Computed values

Task: estimate the evGW@r2SCAN result for Sb2SSe2 (R3m, #160).
Answer: computed minimum direct band gap 0.674 eV
In the lab, Sb2SSe2 (alloy, Pnma) shows a band gap of 1.25 eV (nanostructure, optical absorption).